First-principles data

1. Sr₂HfRuO₆ (C2/m), +3% biaxial strain in the (001) plane: DFT-r2SCAN volume 13 Å³ per atom
2. ZrO<sub>2</sub> (Pnma): DFT (LDA) volume 21 Å³ per atom; vs measured: ZrO2 (P21/c): volume = 11.72 Å³/atom (diffraction)
3. Ba<sub>2</sub>FeNbO<sub>6</sub> (P4/mmm): DFT-PBE volume 14 Å³ per atom
4. BaMn2P2 (I4/mmm): DFT-PBEsol (remark: not the ground state) volume 18 Å³ per atom; vs measured: volume = 21.29 Å³/atom (diffraction)
5. Zr<sub>2</sub>Nb<sub>3</sub>N<sub>5</sub> (R-3m), pressure: 3 GPa: PET-MAD-S 1.6 (machine-learned potential) volume 11 Å³ per atom
6. EuCoO<sub>2</sub> (Pbam): PBE+U volume 14 Å³ per atom
7. tetragonal BaTiO<sub>3</sub> (P4mm), under biaxial strain of -1% in the (100) plane: r2SCAN+SOC volume 13 Å³ per atom; vs measured: unstrained BaTiO3 (P4mm): volume = 12.85 Å³/atom (diffraction)
8. Ni<sub>2</sub>Cu<sub>3</sub>Al<sub>2</sub> (R3m), under biaxial strain of -1% in the (0001) plane: EAM (force field) (remark: doubtful: it relaxed to a cell whose proportions differ from the given one's by over 8%) volume 13 Å³ per atom
9. MgZnSiGeO6 (R3), -1.5% biaxial strain in the (0001) plane: PET-OMat-S+D3(BJ) (machine-learned potential) volume 9 Å³ per atom
10. ordered Ta<sub>0.5</sub>Nb<sub>0.5</sub>N (Cm), under biaxial strain of -2% in the (010) plane: PET-OMat-S (machine-learned potential) volume 13 Å³ per atom
11. SnWO5 (I4mm): DFT-PBEsol volume 19 Å³ per atom
12. fluorite-type CoSi2 (Fm-3m): PET-MAD-S 1.6 (machine-learned potential) volume 12 Å³ per atom; vs measured: volume = 12.87 Å³/atom (diffraction)
13. CaTa2O6 (P42/mnm): DFT-PBE volume 13 Å³ per atom; vs measured: CaTa2O6 (Pnma): volume = 12.41 Å³/atom (diffraction)
14. Cr<sub>9</sub>FeSi<sub>6</sub> (I4/m): DFT-PBE volume 12 Å³ per atom
15. Li<sub>3</sub>In (Fm-3m), uniaxial [110] strain of -1.5%: DFT-PBE volume 18 Å³ per atom
16. TaTi<sub>3</sub>Si<sub>4</sub> (Pmmm), under biaxial strain of +4.5% in the (001) plane: DFT-PBEsol volume 15 Å³ per atom
17. ordered Ge<sub>0.2</sub>Si<sub>0.8</sub>C (R3m): GFN1-xTB (tight binding) volume 11 Å³ per atom
18. α-AlH<sub>3</sub>, under biaxial strain of -1.6% in the (0001) plane: DFT-r2SCAN volume 8 Å³ per atom; vs measured: unstrained AlH3 (Pnnm): volume = 9.52 Å³/atom (293 K, diffraction)
19. ordered Ge<sub>0.4</sub>Si<sub>0.6</sub> (R3m), under biaxial strain of +2% in the (0001) plane: DFT-r2SCAN volume 22 Å³ per atom
20. TaW (Cmmm): DFT (LDA) volume 16 Å³ per atom
21. CaO<sub>2</sub> (I4/mmm): DFT-r2SCAN volume 12 Å³ per atom
22. MnFe<sub>4</sub>Co<sub>3</sub> (Cmm2), under biaxial strain of -0.75% in the (001) plane: MACE-MPA-0 (machine-learned potential) volume 11 Å³ per atom
23. Li<sub>3</sub>Ni<sub>3</sub>AgO<sub>8</sub> (R-3m): SevenNet-l3i5 (machine-learned potential) volume 10 Å³ per atom
24. ScCu<sub>2</sub>InO<sub>4</sub> (C2/m): PBE+U volume 14 Å³ per atom